Cu₅V₂O₁₀ (P1̄) by r²SCAN+U => bulk modulus B 84 GPa
Sc7Sn3N2 (I4/mmm) by r2SCAN => bulk modulus B 97 GPa
CuPtSbS₃ (P2₁2₁2₁) by r2SCAN => bulk modulus B 63 GPa
cubic BaF₂ by r2SCAN => bulk modulus B 61 GPa; vs measured: bulk modulus 58.4 GPa
TlBiTe₂ (R3̄m) by r2SCAN => bulk modulus B 32 GPa
Sc2BiO (P4/nmm) by r²SCAN+rVV10 => bulk modulus B 98 GPa
Ta3NbW (I4mm) by r2SCAN => bulk modulus B 214 GPa
Ca4Au3Sb (I4/mmm) by r²SCAN+rVV10 => bulk modulus B 55 GPa
Cd₅Se₄S (P3m1) by r²SCAN+rVV10 => bulk modulus B 55 GPa
SrP3 (C2/m) by r2SCAN => bulk modulus B 51 GPa
GeTe (Pnma) by r2SCAN => bulk modulus B 20 GPa; vs measured: GeTe (R3m): bulk modulus 35 GPa (synchrotron powder XRD in a diamond anvil cell)
Sc₂OsPb (P4/mmm) by r²SCAN+rVV10 => bulk modulus B 92 GPa
LuFe2Al10 (Cmcm) by r2SCAN => bulk modulus B 120 GPa
Sr2Mg2Sb3 (C2/m) by r²SCAN+rVV10 => bulk modulus B 40 GPa
La₃GaO₆ (Cmc2₁) by r2SCAN => bulk modulus B 124 GPa
BaCuO₂ (Cmcm) by r2SCAN => bulk modulus B 88 GPa; vs measured: BaCuO2 (Im-3m): bulk modulus 114 GPa
Fe₅Co₂₄ (I4̄3m) by r2SCAN => bulk modulus B 210 GPa
Sc2PbS (R-3m) by r2SCAN => bulk modulus B 80 GPa
Au3V2O8 (P-1) by r²SCAN+U => bulk modulus B 57 GPa
FeOF (P42/m) by r²SCAN+U => bulk modulus B 147 GPa
Pd₅Te (C2/m) by r²SCAN+rVV10 => bulk modulus B 157 GPa
Ni₄TiGeO₈ (Immm) by r²SCAN+U => bulk modulus B 152 GPa
Cu₃SbTe₄ (I4̄2m) by r²SCAN+rVV10 => bulk modulus B 57 GPa
Y₂Cu₂Se (R3̄m) by r²SCAN+D4 => bulk modulus B 82 GPa